Simulation summary

According to mBJ, tetragonal lead titanate (under biaxial strain of +0.8% in the (110) plane) has a theoretical band gap of 2.29 eV. At the DFT (PBEsol) level, L10-ordered FePt (under biaxial strain of -3% in the (110) plane) (remark: not the ground state) shows a net magnetic moment of 0.00 μB/atom. Measurements on unstrained FePt (P4/mmm) find a net moment of 1.7 μB/atom. According to GW (G₀W₀@PBE), ordered Sc0.25In0.25Al0.5N (No. 156) has a theoretical smallest direct gap of 2.624 eV. At the HSE06 hybrid DFT level, SnMgO2 (No. 99) shows a theoretical smallest direct gap of 2.824 eV. At the PET-OMat-S+D3(BJ) (machine-learned potential) level, B4N3P (No. 187) shows a volume of 10.8 Å³/atom. According to rigid-ion Morse (force field), GeSiO4 (P21/c) (+0.5% uniaxial strain along [100]) has a volume of 8.9 Å³/atom. At the MACE-MPA-0 (machine-learned potential) level, SnIn2Au2Sb (No. 25) shows a formation energy of -0.16 eV/atom. According to DFT (PBEsol), Co4Ir2TaW (No. 38) has a density of 16.28 g/cm³, a mean distance to the nearest neighbour of 2.542 Å, a lattice constant a of 4.174 Å, a lattice constant b of 5.289 Å, a lattice constant c of 9.100 Å and a mean distance from the Ta site to its 12 nearest neighbours of 2.625 Å. At the PET-OMat-S (machine-learned potential) level, Ti2Sc2O7 (No. 12) (+1.5% (010) biaxial strain, out-of-plane dimension fixed) shows an energy relative to the unstrained cell of 6.128 meV/atom and a mean in-plane stress, positive in tension of 4.710 GPa. At the GFN1-xTB (tight binding) level, ordered MoS1.5Se0.5 (No. 164) (+1.5% shear, axes [1-100] and [11-20]) shows a theoretical smallest direct gap of 1.105 eV. According to DFT (PBEsol), CuInW2O8 (C2/c) (+2.4% biaxial strain in the (100) plane, other dimensions held) has a hole mass (harmonic mean over directions) of 1.878 m_e, an energy relative to the unstrained cell of 11.74 meV/atom and a mean in-plane stress, positive in tension of 6.894 GPa. At the HSE06 hybrid DFT level, ordered Mg0.5Zn0.5SnO3 (No. 146) shows a theoretical smallest direct gap of 3.684 eV. At the PBE+D3 level, ordered Mg0.5Zn0.25Cd0.25O (No. 115) (uniaxially strained by -1% along [110]) shows a theoretical smallest direct gap of 1.446 eV. At the r2SCAN meta-GGA level, AlScLu2O6 (No. 87) (remark: doubtful) shows a hole mass (harmonic mean over directions) of 1.378 m_e. At the PBE+D3(BJ) level, Sb2SeTe2 (R3m) (+0.5% uniaxial strain along [1-100]) shows a mean transverse strain of -0.164 %. According to PBE+D3(BJ), Bi2SbS3 (P-3m1) (at 1 GPa) (remark: doubtful) has a density of states at the Fermi level of 0.508 states/eV per atom.